Calculated properties

Compound & Symmetry & Case & Method & Result & measured \\
\hline
ordered Si₂.₅Ge₀.₅N₄ & Pm, monoclinic & (001)-plane biaxial strain: +3% & HSE06@PBE & theoretical smallest direct gap 5.226 eV & - \\
Nb₂O₅ (niobium pentoxide) & I4/mmm, tetragonal & at a pressure of 7.5 GPa & DFT (PBEsol) & volume 17.8 Å³ per atom & Nb2O5 (C2/c) at ambient pressure: volume 11.91 Å³/atom (diffraction) \\